First-principles data

NbSr₄Sb₃O₁₄ (Cm), +2% biaxial strain in the (001) plane; GGA-PBEsol; lattice constant a: 28.00 Å; lattice constant b: 4.034 Å; lattice constant c: 5.612 Å; density: 5.411 g/cm³; mean distance to the nearest neighbour: 2.059 Å; shortest distance from O to its first shell of neighbours: 1.896 Å
VBaS₃ (Pm-3m), at 2 GPa; GGA-PBEsol; lattice constant a: 4.638 Å; density: 4.736 g/cm³; mean distance to the nearest neighbour: 2.511 Å; shortest distance from V to its first shell of neighbours: 2.319 Å; longest distance from V to its first shell of neighbours: 2.319 Å; change in volume: -2.152 % [expt.: VBaS3 (hexagonal, P63/mmc) at ambient pressure: density 4.28 g/cm³ (X-ray diffraction)]
Pt₂TaSe₃Te₃ (Cm), at 4 GPa; r2SCAN+rVV10; lattice constant a: 18.83 Å; lattice constant b: 3.735 Å; lattice constant c: 5.822 Å; density: 9.664 g/cm³; mean distance to the nearest neighbour: 2.556 Å
AlGa₂B₂As₅ (R3m); r²SCAN; lattice constant a: 3.769 Å; lattice constant c: 93.24 Å; density: 4.888 g/cm³; mean distance to the nearest neighbour: 2.239 Å
InCuIrTi (F-43m), +0.8% biaxial strain in the (111) plane; r²SCAN; lattice constant a: 6.307 Å; density: 11.08 g/cm³; mean distance to the nearest neighbour: 2.691 Å; shortest distance from Cu to its first shell of neighbours: 2.698 Å; longest distance from Cu to its first shell of neighbours: 2.742 Å; strain normal to the (111) plane: -0.735 %
Ni₂CoFe₅ (I4/mmm), +2% biaxial strain in the (001) plane; GGA-PBEsol; lattice constant a: 3.509 Å; lattice constant c: 14.43 Å; density: 8.518 g/cm³; mean distance to the nearest neighbour: 2.480 Å; shortest distance from Ni to its first shell of neighbours: 2.479 Å; longest distance from Ni to its first shell of neighbours: 2.481 Å
MnP-type ZrTe, at 3 GPa; r²SCAN; lattice constant a: 7.379 Å; lattice constant b: 3.760 Å; lattice constant c: 6.929 Å; density: 7.561 g/cm³; mean distance to the nearest neighbour: 2.865 Å; shortest distance from Te to its first shell of neighbours: 2.865 Å [expt.: ZrTe (Pnma): a = 7.391, b = 3.772, c = 6.943 Å (293 K, diffraction, on the paper's own axes)]
IrRuMoO₆ (P3m1), -3.6% biaxial strain in the (0001) plane; GGA-PBEsol; lattice constant a: 3.338 Å; lattice constant c: 9.082 Å; density: 9.192 g/cm³; mean distance to the nearest neighbour: 2.062 Å; shortest distance from Mo to its first shell of neighbours: 2.032 Å; longest distance from Mo to its first shell of neighbours: 2.296 Å
PtCo₄Mn₃ (P-4m2); GGA-PBEsol (remark: doubtful); lattice constant a: 3.576 Å; lattice constant c: 7.074 Å; density: 10.93 g/cm³; mean distance to the nearest neighbour: 2.460 Å; shortest distance from Pt to its first shell of neighbours: 2.529 Å; longest distance from Pt to its first shell of neighbours: 2.604 Å
Cu₂Gd (Imma); GGA-PBEsol; lattice constant a: 4.279 Å; lattice constant b: 6.755 Å; lattice constant c: 7.210 Å; density: 9.062 g/cm³; mean distance to the nearest neighbour: 2.621 Å; shortest distance from Cu to its first shell of neighbours: 2.466 Å [expt.: a = 4.32, b = 6.858, c = 7.33 Å (orthorhombic, distorted AlB2-type, diffraction, on the paper's own axes)]
GaIn₄Sb₂As₃ (Cm); r²SCAN; lattice constant a: 22.76 Å; lattice constant b: 4.387 Å; lattice constant c: 6.207 Å; density: 5.551 g/cm³; mean distance to the nearest neighbour: 2.613 Å; β of the conventional cell: 105.7 °
C₄H₈N₁₀O₈ (P-1), +1.5% biaxial strain in the (001) plane; r2SCAN+D3(BJ); lattice constant a: 5.845 Å; lattice constant b: 7.402 Å; lattice constant c: 8.039 Å; density: 1.874 g/cm³; mean distance to the nearest neighbour: 1.198 Å; shortest distance from H to its first shell of neighbours: 1.020 Å [expt.: C4H8N10O8 (P-1): a = 5.769, b = 7.321, c = 8.406 Å (single crystal, 296 K, single-crystal X-ray diffraction, on the paper's own axes)]